Calculated properties

Calculations on Sc4ON3 (Pm-3m) with r2SCAN yield a bulk modulus of 211 GPa.

Calculations on ordered BeSe0.5S0.5 (Pmc2_1) with HSE06 yield a formation energy of -1.0 eV/atom.

With r2SCAN, we obtain for the (11-22) facet of rhodium germanide Rh5Ge3 (P6_3/mcm) a work function of 4.7 eV.

Calculations on the sodium calcium lanthanum oxide NaCaLa3O6 (R-3c) with r2SCAN yield a calculated band gap of 4.5 eV.

With r2SCAN+U, we obtain for the vanadium oxide V3O7 (P2_1/c) a shear modulus of 38 GPa and a Young's modulus of 94 GPa.

With r2SCAN, we obtain for the magnesium tantalum niobium nitride Mg8Ta3NbN12 (P1) a volume of 10 Å³/atom.

Calculations on Dy2ScAlO6 (P21/c) with r2SCAN yield a shear modulus of 106 GPa and a Young's modulus of 270 GPa.

With r2SCAN, we obtain for the intermetallic MgRhIn2(010) surface (Cmcm) a surface energy of 0.8 J/m2.

With r2SCAN, we obtain for the scandium hafnium zirconium silicide Sc2Hf2ZrSi3 (P4/mbm) a volume of 19 Å³/atom.

Calculations on Pb2InTe2I (Immm) with r2SCAN+rVV10 yield a formation energy of -0.5 eV/atom.

With r2SCAN+rVV10, we obtain for GeS2 (Pm) a formation energy of -0.3 eV/atom. Experiment gives GeS2 (P21/c) a formation enthalpy of -125 kJ/mol (at 298 K, by fluorine bomb calorimetry).

Calculations on antifluorite K2O (Fm-3m) with r2SCAN+rVV10 yield a bulk modulus of 34 GPa.